Benchmark for Rb2WS4 (Pnma)

Volume: calculated: DFT (r2SCAN) 31.08 Å³/atom; r2SCAN+rVV10 29.77 Å³/atom | experiment: 29.87 Å³/atom (diffraction)